compound & symmetry & method & atomic volume [Å³ per atom] & experiment \\
\hline
VCoSi & No. 62 & DFT-PBE & 12 & volume = 12.23 Å³/atom (293 K, diffraction) \\